Computed values

FeCoP in F-43m
functional: DFT-PBE
heat of formation: -0.26 eV/atom

CoMnP2O7 in C2
functional: DFT-r2SCAN
heat of formation: -2.16 eV/atom

β-molybdenum digermanide in I4/mmm
functional: DFT-r2SCAN
heat of formation: -0.10 eV/atom

RbHfTaO5 in C2/m
functional: DFT-r2SCAN
heat of formation: -3.18 eV/atom

ordered Cs0.5Rb0.5TcBr3 in Fm-3m
functional: DFT-r2SCAN
heat of formation: -0.98 eV/atom

Heusler Ni2TiGa
functional: DFT-PBE
heat of formation: -0.54 eV/atom
expt.: formation enthalpy = -170 kJ/mol (298 K, direct reaction calorimetry)

Rb2Pt in Fm-3m
functional: DFT-HSE06
heat of formation: 0.02 eV/atom

Mn5WTe8 in C2
functional: r2SCAN+rVV10
heat of formation: -0.18 eV/atom